[r2SCAN meta-GGA] Cu6GaZn3 (space group P21/m): ΔEf = -0.1 eV/atom
[r2SCAN+U] Ba8Cr7F40In (space group P1): ΔEf = -3.6 eV/atom
[r2SCAN meta-GGA] Si11Y8 (space group P-6m2): ΔEf = -0.6 eV/atom
[r2SCAN meta-GGA] GaGeLi (space group P63mc): ΔEf = -0.3 eV/atom
[r2SCAN+rVV10] AlB2-type MgB2 (space group P6/mmm): ΔEf = -0.2 eV/atom [expt.: formation enthalpy -51.5 kJ/mol (calorimetry)]
[r2SCAN meta-GGA] Cr2MgS4 (space group C2/m): ΔEf = -1.2 eV/atom
[r2SCAN meta-GGA] HfIrV (space group Imma): ΔEf = -0.8 eV/atom
[HSE06 hybrid DFT] CuMg2InS4 (space group Pmn21): ΔEf = -1.1 eV/atom
[r2SCAN meta-GGA] IrLa3Pt (space group R3): ΔEf = -0.9 eV/atom
[r2SCAN meta-GGA] CdO2Zn (space group I-42d): ΔEf = -1.4 eV/atom
[DFT-LDA] ScWSi (space group P-62m): ΔEf = -0.4 eV/atom
[r2SCAN meta-GGA] B2HfNb (space group Amm2): ΔEf = -0.8 eV/atom